First-principles data

Within DFT-r2SCAN, VNbO₅ (P4/nmm) ([001] axis strained uniaxially by -1%) is found to have an a-axis lattice constant of 6.785 Å, a c-axis length of 4.047 Å, a density of 3.989 g/cm3, an average nearest-neighbor distance of 1.728 Å, a shortest center-to-vertex distance in the V coordination polyhedron of 1.709 Å and a first-shell V bond distance (max.) of 1.709 Å. HCl₃ (P2₁/m) was studied in rev-vdW-DF2, where its a-axis lattice constant equals 4.930 Å, its c-axis length equals 10.14 Å, its density equals 1.914 g/cm3, its average nearest-neighbor distance equals 1.657 Å and its lattice angle β of the conventional cell equals 103.0 °. Within DFT-r2SCAN, ZrSrSe₃ (Pnma) ([001] axis strained uniaxially by +1%) is found to have an a-axis lattice constant of 8.979 Å, a unit cell dimension b of 3.987 Å, a c-axis length of 14.72 Å, a density of 5.240 g/cm3, an average nearest-neighbor distance of 2.761 Å and a shortest center-to-vertex distance in the Sr coordination polyhedron of 3.194 Å. Within DFT-PBEsol, Cu₄Ni₃Ir (I4/mmm) (15 GPa) is found to have an a-axis lattice constant of 3.493 Å, a c-axis length of 14.01 Å, a density of 12.09 g/cm3, an average nearest-neighbor distance of 2.433 Å and a mean bond length between the Ir site and its 12 nearest neighbours of 2.506 Å. BiInTi₆ (Pm3̄) was studied in DFT-r2SCAN, where its a-axis lattice constant equals 5.267 Å, its density equals 6.943 g/cm3 and its average nearest-neighbor distance equals 2.685 Å. thiourea (CH4N2S) phase VI (Pnma) (at 1.5 GPa) was studied in r²SCAN+D3(BJ), where its a-axis lattice constant equals 6.834 Å, its unit cell dimension b equals 24.47 Å, its c-axis length equals 5.459 Å, its density equals 1.661 g/cm3, its average nearest-neighbor distance equals 1.140 Å and its shortest center-to-vertex distance in the N coordination polyhedron equals 1.011 Å. Zr₂WNbS₈ (P3m1) (1.5 GPa) was studied in r²SCAN+D3(BJ), where its a-axis lattice constant equals 3.382 Å, its c-axis length equals 24.03 Å, its density equals 4.992 g/cm3, its average nearest-neighbor distance equals 2.497 Å, its shortest center-to-vertex distance in the S coordination polyhedron equals 2.455 Å and its first-shell S bond distance (max.) equals 2.533 Å. Within DFT-r2SCAN, Ta₂Sn₂O₇ (C2/m) is found to have an a-axis lattice constant of 8.146 Å, a unit cell dimension b of 6.885 Å, a c-axis length of 5.492 Å, a density of 7.681 g/cm3, an average nearest-neighbor distance of 1.951 Å and a lattice angle β of the conventional cell of 93.03 °. Experiment gives Ta2Sn2O7 (sukulaite, Fd-3m) a density of 8.33 g/cm³ (synthetic). Al₂CoRh (Fm3̄m) was studied in DFT-PBEsol, where its a-axis lattice constant equals 5.812 Å, its density equals 7.303 g/cm3 and its average nearest-neighbor distance equals 2.516 Å. RuRh4Ni5 (P3m1) (+0.75% biaxial strain in the (0001) plane) was studied in DFT-r2SCAN, where its a-axis lattice constant equals 2.654 Å, its c-axis length equals 20.51 Å, its density equals 10.70 g/cm3, its average nearest-neighbor distance equals 2.528 Å, its shortest center-to-vertex distance in the Ru coordination polyhedron equals 2.516 Å and its first-shell Ru bond distance (max.) equals 2.654 Å. FeGe2 (P4/mmm) (spins alternating (001) planes) was studied in DFT-PBEsol, where its a-axis lattice constant equals 2.815 Å, its c-axis length equals 5.350 Å, its density equals 7.879 g/cm3 and its average nearest-neighbor distance equals 2.457 Å. In the lab, FeGe2 (tetragonal, I4/mcm) shows a density of 7.7 g/cm³. RhV (P4/mmm) was studied in DFT-r2SCAN, where its a-axis lattice constant equals 2.719 Å, its c-axis length equals 3.624 Å, its density equals 9.534 g/cm3, its average nearest-neighbor distance equals 2.642 Å, its shortest center-to-vertex distance in the V coordination polyhedron equals 2.642 Å and its first-shell V bond distance (max.) equals 2.719 Å. When it is measured, a = 2.749, c = 3.595 Å (diffraction). Sc₂Fe₂CSn₂ (C2/m) (NSP calculation) was studied in DFT-r2SCAN, where its a-axis lattice constant equals 10.80 Å, its unit cell dimension b equals 3.614 Å, its c-axis length equals 7.092 Å, its density equals 6.425 g/cm3 and its average nearest-neighbor distance equals 2.168 Å. Within DFT-HSE06, VNbZnO₆ (Cm) ([100] axis strained uniaxially by -1%) is found to have an a-axis lattice constant of 9.446 Å, a unit cell dimension b of 3.659 Å, a c-axis length of 6.568 Å, a density of 4.814 g/cm3, an average nearest-neighbor distance of 1.793 Å and a shortest center-to-vertex distance in the O coordination polyhedron of 1.609 Å. C₅H₁₃O₃P (P2₁/c) was studied in r²SCAN+D3(BJ), where its a-axis lattice constant equals 6.839 Å, its unit cell dimension b equals 10.28 Å, its c-axis length equals 11.57 Å, its density equals 1.314 g/cm3, its average nearest-neighbor distance equals 1.136 Å and its lattice angle β of the conventional cell equals 109.0 °. As measured, it has a = 6.862 Å (single crystal, 100 K, single-crystal diffraction, on the paper's own axes). Within r²SCAN+D3(BJ), C₆H₈N₂O₂ (P2₁/c) (3 GPa) is found to have an a-axis lattice constant of 3.650 Å, a unit cell dimension b of 8.643 Å, a c-axis length of 8.572 Å, a density of 1.746 g/cm3, an average nearest-neighbor distance of 1.160 Å and a shortest center-to-vertex distance in the C coordination polyhedron of 1.081 Å. When C6H8N2O2 (P21/c) is measured, a = 3.997, b = 8.918, c = 8.925 Å (single crystal, 173 K, single-crystal X-ray diffraction, on the paper's own axes). Lu2ZnSi2 (Immm) was studied in DFT-r2SCAN, where its a-axis lattice constant equals 3.988 Å, its unit cell dimension b equals 5.564 Å, its c-axis length equals 8.456 Å, its density equals 8.345 g/cm3 and its average nearest-neighbor distance equals 2.624 Å. Within DFT-r2SCAN, AuNi₂Fe (R3̄m) (+0.75% (0001) biaxial strain) is found to have an a-axis lattice constant of 2.732 Å, a c-axis length of 24.39 Å, a density of 11.70 g/cm3, an average nearest-neighbor distance of 2.495 Å, a shortest center-to-vertex distance in the Au coordination polyhedron of 2.732 Å and a first-shell Au bond distance (max.) of 2.735 Å. Within DFT-r2SCAN, SnIn₄Au₂ (I4mm) is found to have an a-axis lattice constant of 3.301 Å, a c-axis length of 29.96 Å, a density of 9.889 g/cm3 and an average nearest-neighbor distance of 3.028 Å. AgPt₂Ru₃ (Cm) (+1% (001) biaxial strain) was studied in DFT-r2SCAN, where its a-axis lattice constant equals 14.50 Å, its unit cell dimension b equals 2.752 Å, its c-axis length equals 4.765 Å, its density equals 14.87 g/cm3, its average nearest-neighbor distance equals 2.648 Å and its shortest center-to-vertex distance in the Pt coordination polyhedron equals 2.618 Å. CsHTe (P2₁/m) (0.5 GPa) was studied in DFT-PBEsol, where its a-axis lattice constant equals 5.011 Å, its unit cell dimension b equals 5.822 Å, its c-axis length equals 7.730 Å, its density equals 4.331 g/cm3, its average nearest-neighbor distance equals 2.181 Å and its shortest center-to-vertex distance in the H coordination polyhedron equals 1.686 Å. PdSe₅ (C2/m) was studied in DFT-PBEsol, where its a-axis lattice constant equals 7.232 Å, its unit cell dimension b equals 3.705 Å, its c-axis length equals 9.594 Å, its density equals 6.494 g/cm3, its average nearest-neighbor distance equals 2.514 Å and its lattice angle β of the conventional cell equals 94.16 °. AlAg₂MgBa (I4̄m2) ([110] axis strained uniaxially by -1%) was studied in DFT-r2SCAN, where its a-axis lattice constant equals 4.517 Å, its c-axis length equals 12.22 Å, its density equals 5.385 g/cm3, its average nearest-neighbor distance equals 2.894 Å, its shortest center-to-vertex distance in the Ag coordination polyhedron equals 2.741 Å and its first-shell Ag bond distance (max.) equals 3.007 Å. Within DFT-PBEsol, Ni₂IrV₂Si₄ (P3m1) ([0001] axis strained uniaxially by -1%) is found to have an a-axis lattice constant of 3.840 Å, a c-axis length of 9.885 Å, a density of 6.889 g/cm3, an average nearest-neighbor distance of 2.355 Å, a shortest center-to-vertex distance in the Ni coordination polyhedron of 2.318 Å and a first-shell Ni bond distance (max.) of 2.403 Å. Within DFT-r2SCAN, HfZrSn2As2 (P4mm) is found to have an a-axis lattice constant of 3.911 Å, a c-axis length of 8.464 Å, a density of 8.425 g/cm3 and an average nearest-neighbor distance of 2.787 Å. Cu₄KRbCl₄I₂ (Pm) (+3% (100) biaxial strain) was studied in DFT-HSE06, where its a-axis lattice constant equals 7.168 Å, its unit cell dimension b equals 5.617 Å, its c-axis length equals 9.307 Å, its density equals 3.721 g/cm3, its average nearest-neighbor distance equals 2.564 Å and its shortest center-to-vertex distance in the Cu coordination polyhedron equals 2.381 Å. Within DFT-PBEsol, Ni₂Co₂Fe₃Mn (Amm2) (15 GPa) is found to have an a-axis lattice constant of 2.409 Å, a unit cell dimension b of 9.636 Å, a c-axis length of 6.871 Å, a density of 9.531 g/cm3, an average nearest-neighbor distance of 2.380 Å and a shortest center-to-vertex distance in the Fe coordination polyhedron of 2.400 Å. Bi₂Zr₃Sb (Cmcm) ([010] axis strained uniaxially by -4.5%) was studied in DFT-r2SCAN, where its a-axis lattice constant equals 3.929 Å, its unit cell dimension b equals 10.24 Å, its c-axis length equals 14.45 Å, its density equals 9.299 g/cm3, its average nearest-neighbor distance equals 2.924 Å and its shortest center-to-vertex distance in the Bi coordination polyhedron equals 2.899 Å. C₂₄H₁₂Cl₄N₄O₂S₈ (P1̄) was studied in r²SCAN+D3(BJ), where its a-axis lattice constant equals 3.683 Å, its unit cell dimension b equals 12.09 Å, its c-axis length equals 15.66 Å, its density equals 1.909 g/cm3, its average nearest-neighbor distance equals 1.305 Å and its shortest center-to-vertex distance in the S coordination polyhedron equals 1.715 Å. When it is measured, a = 3.757, b = 12.243, c = 15.804 Å (293.1 K, X-ray diffraction, on the paper's own axes). Within DFT-HSE06, Pb3CdS2Se2 (R3m) is found to have an a-axis lattice constant of 4.200 Å, a c-axis length of 41.18 Å, a density of 7.572 g/cm3, an average nearest-neighbor distance of 2.938 Å, a shortest center-to-vertex distance in the Pb coordination polyhedron of 2.968 Å and a first-shell Pb bond distance (max.) of 3.056 Å. CrV₂TiN₄ (Cmmm) was studied in DFT-PBEsol (remark: doubtful), where its a-axis lattice constant equals 5.767 Å, its unit cell dimension b equals 8.251 Å, its c-axis length equals 2.926 Å, its density equals 6.148 g/cm3 and its average nearest-neighbor distance equals 2.045 Å. GeSe₂ (I4̄2d) was studied in DFT-HSE06, where its a-axis lattice constant equals 6.011 Å, its c-axis length equals 9.521 Å, its density equals 4.452 g/cm3, its average nearest-neighbor distance equals 2.369 Å, its shortest center-to-vertex distance in the Ge coordination polyhedron equals 2.369 Å and its first-shell Ge bond distance (max.) equals 2.369 Å. When it is measured, a = 5.731, c = 9.691 Å (powder X-ray diffraction). When GeSe2 (amorphous) is measured, the density is 4.22 g/cm³.